{"formula": "hcp Ag", "sg": "P63/mmc", "case": "under biaxial strain of +0.5% in the (0001) plane", "xc": "EAM (force field)", "remark": "without LO-TO splitting", "top zone-centre optical mode [cm-1]": 172}
{"formula": "zinc-blende ZnS", "sg": "F-43m", "case": "-0.8% uniaxial strain along [111]", "xc": "DFT-PBEsol", "remark": "without LO-TO splitting", "top zone-centre optical mode [cm-1]": 285, "experiment": "unstrained ZnS (F-43m): highest zone-centre phonon = 277 cm⁻¹ (Raman scattering at room temperature)"}